Computed values

We ran PBE+D3(BJ) on Br substituting for S (next to 3 Zr) in ZrTiS4 in P-3m1 (1 in 16) and found that its substitution energy is -0.1 eV. When Hg substituting for Al (next to 8 Rh) in IrRh4Al5 in P4/m (1 in 15) is calculated with PBE (remark: doubtful: it includes the strain energy of another functional's geometry), the substitution energy is 1.8 eV. When the (001) surface of MnP-type NiSi in No. 62 (5.5 Å slab) is calculated with PBEsol, the surface energy is 2.1 J/m2. When a freestanding sheet of monoclinic BiSb₅Te₉ in No. 8 (2L) is calculated with r²SCAN+D3(BJ), the electron affinity is 4.3 eV. We ran PBE on the (11-20) surface of trigonal SnGe₂Se₂Te in No. 156 (4.1 Å slab) and found that its electron affinity is 3.9 eV. When Cu2SSe in P3m1 is calculated with MACE-MPA-0 (machine-learned potential), the volume is 19 Å³/atom. We ran vdW-DF-cx on fluorite-type PtGa2 in Fm-3m (remark: doubtful) and found that its density of states within about 0.4 eV of the Fermi level is 0.439 states/eV per atom. We ran r²SCAN+rVV10 on a sheet of ZrMo2O8 in P-3m1 (1 layer) (remark: doubtful: it includes the strain energy of another functional's geometry) and found that its energy of formation is -2.5 eV/atom. We ran PET-OMat-S (machine-learned potential) on B at a substitutional site in gray tin (Sn) (1-in-32 replacement) and found that its substitution energy is 1.6 eV. When hexagonal HfZrFe₄ in No. 187 is calculated with PBEsol, the lattice constant a is 4.877 Å and the lattice constant c is 7.953 Å. When the (100) surface of orthorhombic SrSnO3 in Pnma (5.8 Å film) is calculated with PBEsol, the ionization energy is 4.9 eV. As measured, SrSnO3 (Pnma) has an ionisation energy of 7.923 eV (film, 11 nm, in situ UPS). When the (11-20) surface of WC-type NbN (10.3 Å slab) is calculated with PBEsol, the surface energy is 3.2 J/m2. We ran PBE+D3(BJ) on substitutional vanadium on the W site (next to 3 S and 3 Se) in trigonal W₂SSe₃ in No. 156 (1-in-8 replacement) and found that its substitution energy is -0.3 eV. We ran rev-vdW-DF2 on the (110) surface of tetragonal ScInN₂ in No. 123 (9.1 Å slab) and found that its ionization energy is 4.1 eV. When trigonal TaNbC₂ in No. 156 is calculated with PBEsol, the lattice constant a is 3.027 Å and the lattice constant c is 5.718 Å. When orthorhombic Hf₃VSi₄Ge₄ in No. 21 is calculated with PBEsol, the volume is 16 Å³/atom. When rhombohedral LiAgReI₆ in No. 146 is calculated with optB88-vdW (remark: doubtful: it includes the strain energy of another functional's geometry), the energy of formation is -0.7 eV/atom. We ran PBEsol on substitutional S on the Se site (7-fold site) in hexagonal Na₆ZnSe₄ in No. 186 (1-in-16 replacement) and found that its substitution energy is -0.1 eV. When a sheet of SnPtS4 in C2/m (3 layers) is calculated with MS2, the ionization energy is 6.2 eV. We ran MACE-MPA-0 (machine-learned potential) on triclinic Sn₇PbS₂Se₂Te₄ in No. 1 and found that its highest zone-centre vibration of the computed cell is 154.4 cm⁻¹ and its energy of mixing from Pb4SSeTe2 and Sn4SSeTe2 in the C2/m structure is 1.123 meV/atom. We ran PBE on a neutral missing Al atom in cubic Nb₆AlSb in No. 200 (supercell size: 32 atoms) and found that its mean outward shift of the defect site's first shell of neighbours is 0.031 Å and its largest shift of a host atom is 0.031 Å. We ran PBE on the (11-20) surface of Cu2PBr in R3m (5.5 Å film) (remark: doubtful: the cells may differ in a second way, such as a distortion that only some of them made, so their differences needn't come from the stated change) and found that its density of states within about 0.2 eV of the Fermi level is 0.289 states/eV per atom. When neutral Nb on the Li site in ilmenite LiNbO₃ (40-atom cell, chemical potentials of the pure elements) is calculated with PET-OMat-S (machine-learned potential), the defect formation energy is 2.4 eV. When a neutral missing Mg atom (next to 12 Cu and 4 Mg) in tetragonal Mg₃CdCu₈ in No. 115 (24-atom cell, chemical potentials of the pure elements) is calculated with r2SCAN, the defect formation energy is 1.7 eV.